crystal  symmetry  system  theory  cell volume per atom [Å³/atom]  measured
titanium hafnium niobium carbide (TiHf2NbC4)  C2/m, no. 12  -  r²SCAN  11.6  -
magnesium cadmium zinc selenide (Mg2Cd2Zn3Se7)  R3m, no. 160  -  GGA-PBE  26.3  -
cesium rubidium aluminum chloride (CsRbAl2Cl6)  F-43m, no. 216  -  GGA-PBEsol  27.4  -
Al3AsSb2  Imm2, no. 44  -  PET-MAD-S 1.6 (machine-learned potential)  27.2  -
intermetallic LiCaPb  P-6m2, no. 187  -  GGA-PBEsol  25.1  volume = 25.73 Å³/atom (293 K, diffraction)
CdSiN2  R3m, no. 160  +1% biaxial strain in the (0001) plane  r²SCAN  12.4  -
CrTiCSi  R3m, no. 160  -  MACE-MPA-0 (machine-learned potential)  11.8  -
eta-Sn4Au  Ccce, no. 68  +0.5% biaxial strain in the (001) plane  revTPSS  24.9  unstrained Sn4Au (Aea2): volume = 24.84 Å³/atom (diffraction)
wurtzite MgS  P63mc  -  GGA-PBEsol  22.5  MgS (Fm-3m): volume = 17.61 Å³/atom (diffraction)
intermetallic Co3Cu  P-3m1, no. 164  +1.5% biaxial strain in the (11-20) plane  PET-OMat-S (machine-learned potential)  11.3  -
intermetallic Au2PdInSn4  Pmn2_1, no. 31  at 0.5 GPa  GGA-PBEsol  23.1  -
In4TeSe2S  R3m  -1.5% biaxial strain in the (0001) plane  PBE+D3(BJ)  29.3  -
zirconium molybdenum oxide (ZrMo2O8)  P-3m1, no. 164  +0.75% biaxial strain in the (0001) plane  PET-OMat-S+D3(BJ) (machine-learned potential)  16.4  unstrained ZrMo2O8 (C2/c): volume = 13.00 Å³/atom (diffraction)
NiZn  R-3m  -  SevenNet-l3i5 (machine-learned potential)  12.3  NiZn (Pm-3m): volume = 12.30 Å³/atom (diffraction)
lanthanum bismuth gallium oxide (LaBiGa2O6)  I-42m, no. 121  -  GGA-PBE  12.0  -
ordered Sn0.5Si0.5O2  C2, no. 5  -  DFT-LDA  17.2  -